| formula | space group | case | functional | atomic volume [A^3/atom] | experiment |
|---|---|---|---|---|---|
| C8H5ClN4 | P-1 | at 3 GPa | SevenNet-l3i5+D3(BJ) (machine-learned potential) | 9.1 | - |
| CSi5 | P3m1 | - | PBEsol | 16.5 | - |
| CdMg5Te6 | P3m1 | - | PBEsol | 33.5 | - |
| C14H8Se2 | P21/c | - | HSE06+D3 | 11.9 | volume 12.07 Å³/atom (298 K, diffraction) |